[DFT-r2SCAN] Mn2LaCa2O7 (Cmc2_1, #36): V/N = 12 Å3/atom
[r²SCAN+rVV10] Ru5Ba6CsO18 (P-3m1, #164): V/N = 16 Å3/atom
[r²SCAN+rVV10] RbHfReN4 (R-3m): V/N = 21 Å3/atom
[r²SCAN+U] MoSi2O7 (Pnnm, #58): V/N = 16 Å3/atom
[DFT-r2SCAN] TaNb2C2HS (P-3m1): V/N = 12 Å3/atom
[r²SCAN+U] Hg3V2O8 (P4332): V/N = 14 Å3/atom
[r²SCAN+rVV10] LiZn10GaGe8Se16S12 (C2): V/N = 23 Å3/atom
[DFT-r2SCAN] Mo6LaSe4S4 (P1, #1): V/N = 20 Å3/atom
[r²SCAN+D4] MoHgO4 (C2/c, #15): V/N = 14 Å3/atom; vs lab value: volume 13.58 Å³/atom (diffraction)
[DFT-r2SCAN] WTi19Li9Na2B48 (P6/mmm, #191): V/N = 10 Å3/atom
[r²SCAN+U] V3Al2Na3O12 (Ia-3d, #230): V/N = 11 Å3/atom
[DFT-r2SCAN] CaY4Pt3 (I4/mcm): V/N = 24 Å3/atom
[DFT-r2SCAN] Ca3Li4Si2N6 (C2/m, #12): V/N = 11 Å3/atom
[r²SCAN+U] WVO5 (P2_12_12_1, #19): V/N = 16 Å3/atom
[DFT-r2SCAN] Co3SeS4 (R3m, #160): V/N = 17 Å3/atom
[DFT-PBEsol] GaCoAs (R-3m, #166): V/N = 15 Å3/atom
[DFT-r2SCAN] AlGaMo4B4 (P2/c, #13): V/N = 11 Å3/atom
[DFT-r2SCAN] Ti2BaO5 (C2, #5): V/N = 13 Å3/atom; vs lab value: volume 12.70 Å³/atom (293 K, diffraction)
[DFT-r2SCAN] famatinite Cu3SbS4 (I-42m, #121): V/N = 19 Å3/atom; vs lab value: volume 19.49 Å³/atom (diffraction)
[DFT-r2SCAN] AlGaIn2As4 (I-4, #82): V/N = 25 Å3/atom
[DFT-r2SCAN] Cu4NaO5 (P-1, #2): V/N = 11 Å3/atom
[r²SCAN+D4] Cr7Ga2Te16 (R-3m, #166): V/N = 27 Å3/atom
[DFT-r2SCAN] Ca3In2Te4 (P-3m1): V/N = 33 Å3/atom
[r²SCAN+rVV10] MgIrAl2 (Fm-3m): V/N = 15 Å3/atom
[r²SCAN0] SnO2 (C2/m, #12): V/N = 12 Å3/atom; vs lab value: SnO2 (P42/mnm): volume 11.91 Å³/atom (diffraction)
[DFT-r2SCAN] CuNi2Co3 (P4/mmm, #123): V/N = 11 Å3/atom
[DFT-r2SCAN] BiLaO2Se (P4/mmm, #123): V/N = 20 Å3/atom
[DFT-r2SCAN] GaTe (P6_3/mmc, #194): V/N = 32 Å3/atom; vs lab value: GaTe (C2/m): volume 29.94 Å³/atom (diffraction)
[DFT-r2SCAN] HgSi2O4 (F-43m, #216): V/N = 15 Å3/atom
[r²SCAN+rVV10] Zn3MgTeS3 (Pmn2_1, #31): V/N = 22 Å3/atom
[r²SCAN+rVV10] Sc3Bi2SbO12 (Cmmm, #65): V/N = 12 Å3/atom
[DFT-r2SCAN] RhPd5Te4 (P1, #1): V/N = 21 Å3/atom